Calculated properties

PZT 75/25 (space group I4mm) by HSE06 hybrid DFT => theoretical bandgap 3.28 eV
NiGe3S8F48 (space group C2/m) by HSE06 hybrid DFT => theoretical bandgap 4.02 eV
Ba2W2N5 (space group C2/m) by HSE06+D3 => theoretical bandgap 0.66 eV
InGa2AlO6 (space group P-1) by HSE06 hybrid DFT => theoretical bandgap 4.13 eV
WTe4O5F20 (space group P-1) by DD-r2SCANH with spin-orbit coupling => theoretical bandgap 8.32 eV
In3VO6 (space group R-3) by HSE06 hybrid DFT => theoretical bandgap 1.73 eV
niobium(IV) sulfide (space group P63/mmc) by r2SCAN+rVV10 => theoretical bandgap 0.00 eV [measured: NbS2 (2H, P63/mmc): band gap 0 eV (a metal, no gap)]
Ga3O3N (space group R-3m) by HSE06 hybrid DFT => theoretical bandgap 3.42 eV
delafossite AgScO2 (space group R-3m) by HSE06 hybrid DFT => theoretical bandgap 3.51 eV [measured: optical gap 3.8 eV (powder, diffuse reflectance)]
Ca19In8N7 (space group Fm-3m) by r2SCAN meta-GGA => theoretical bandgap 0.00 eV
α-dicobalt diphosphate by HSE06 hybrid DFT => theoretical bandgap 4.67 eV
Sr2Cu2CoO2S2 (space group I4/mmm) by HSE06 hybrid DFT => theoretical bandgap 2.60 eV
CrNi27Si26 (space group Pm-3m) by DFT (PBEsol) => theoretical bandgap 0.00 eV
SrCd3O4 (space group Cmmm) by HSE06 hybrid DFT => theoretical bandgap 1.43 eV
Ba16Ag8Sc7GaO32 (space group I4/mmm) by HSE06 hybrid DFT => theoretical bandgap 3.20 eV
Ba2MgMoO6 (space group Fm-3m) by r2SCAN meta-GGA => theoretical bandgap 2.48 eV [measured: band gap 2.7 eV (powder, diffuse reflectance)]
Cu2BeSnSe4 (space group I-4) by an optimally tuned hybrid with spin-orbit coupling => theoretical bandgap 1.14 eV
In2V2O7 (space group C2/m) by r2SCANh => theoretical bandgap 1.41 eV
In7Ga24AsO48 (space group Cm) by B3LYP => theoretical bandgap 2.57 eV
YSc3O6 (space group Ia-3) by PBE0 => theoretical bandgap 6.19 eV
α-PbO2-type tin(IV) oxide by HSE06 hybrid DFT => theoretical bandgap 3.22 eV [measured: SnO2 (Pbcn): band gap 3.74 eV (film, optical transmission)]
AgInSnSe4 (space group I-4) by DD-r2SCANH with spin-orbit coupling => theoretical bandgap 1.72 eV [measured: AgInSnSe4 (tetragonal): band gap 0.94 eV]
LaN2 (space group C2/c) by HSE06 hybrid DFT => theoretical bandgap 0.00 eV
Cu2HgGeTeS3 (space group Cm) by HSE06 hybrid DFT => theoretical bandgap 0.91 eV